Compound & Space group & lab value & Theory & Atomic volume [Å3/atom] \\
\hline
Na2CaP4O12 & P4/nbm, No. 125 & volume 11.83 Å³/atom (diffraction) & PBE0 & 12.3 \\